Crystal	Symmetry	System	Theory	Bulk modulus [GPa]	observed
FePt5Zn4	P4/mmm	-	GGA-PBEsol	208	-
Au2ZnIn3	Pn-3m	-	GGA-PBEsol	81	-
AlB2-type WB2	P6/mmm	-	optB88-vdW	314	WB2 (P63/mmc): bulk modulus = 349 GPa (powder, ultrasonic)
FeIn3	P42/mnm	using the RuIn3 cell parameters	r²SCAN	47	-
Ca2Ag	I4/mmm	-	PET-OMAD-S (machine-learned potential)	28	-
VMn2	Fd-3m	-	GGA-PBEsol	272	-
RbLi3S2	C2/m	-	SevenNet-0+D3(BJ) (machine-learned potential)	28	-
Zn2HgS2Te	Cm	-	GGA-PBEsol	62	-